Simulation summary

formula & symmetry & system & method & volume [Å³/atom] & expt. \\
\hline
hexagonal FrLuO2 & P63/mmc & - & PET-MAD-S 1.6 (machine-learned potential) & 19 & - \\
monoclinic Ra4SO3 & C2/m & - & r²SCAN & 27 & - \\
hexagonal Mg2CaBN3 & P63/mmc & (0001) in-plane biaxial strain of -1% & r²SCAN & 14 & - \\
BaZnOS & P63mc & - & PBEsol+U & 21 & BaZnOS (Cmcm): volume = 19.47 Å³/atom (240 K, diffraction) \\
rhombohedral CsPbSb & R3m & - & r²SCAN & 44 & - \\
monoclinic Ca2ZnAl6 & C2/m & - & LDA & 19 & - \\
LaAuS2 & Pnnm & - & r²SCAN & 26 & - \\
monoclinic Be2Hg4TeSe5 & Cm & - & HSE & 25 & - \\
cubic BaSrMgWO6 & F-43m & under an applied pressure of 5 GPa & SevenNet-0 (machine-learned potential) & 13 & - \\
ZrSc3In2Al2 & I4mm & - & HSE & 21 & - \\
orthorhombic ordered Ta3Te1.5S0.5 & Amm2 & -2% [010] uniaxial strain & r2SCAN+D3(BJ) & 21 & - \\
tetragonal NaCuHgSnSe4 & I-4 & - & PET-MAD-S 1.6 (machine-learned potential) & 27 & - \\